Computed values

- Cs2Te (P42/mnm): PBE E_form -0.9 eV/atom [experiment: Cs2Te (Pnma): formation enthalpy -361.42 kJ/mol, or -1.2486 eV/atom (solution calorimetry)]
- La3Zn8 (Immm): PBE E_form -0.3 eV/atom
- C3HS5Br (P1): r2SCAN+D4 E_form 0.2 eV/atom
- CaH(BH4) (#146): r2SCAN E_form -0.4 eV/atom
- KTlAlF5 (#38): r2SCAN E_form -3.2 eV/atom
- CoMnSe2 (#122): r2SCAN+rVV10 E_form -0.6 eV/atom
- Sc2ZnGa (#139): r2SCAN E_form -0.6 eV/atom
- MnCrS2 (#12): r2SCAN E_form -0.9 eV/atom
- LiSmO2 (C2/m): r2SCAN E_form -3.1 eV/atom
- NaBiHf2O6 (#7): r2SCAN E_form -2.9 eV/atom
- Hf4Nb2O13 (#2): PBE E_form -3.0 eV/atom
- NaLaNbMoO6 (#4): r2SCAN E_form -2.8 eV/atom
- NaTl3 (#139): r2SCAN E_form -0.1 eV/atom
- rubidium orthoborate (#176): PBE E_form -1.8 eV/atom
- lutetium phosphate (#181): PBE E_form -2.9 eV/atom [experiment: LuPO4 (I41/amd): formation enthalpy -1956 kJ/mol (powder, 298.15 K, oxide-melt solution calorimetry)]
- LuFe4Ge2 (#58), no spin: r2SCAN E_form 0.1 eV/atom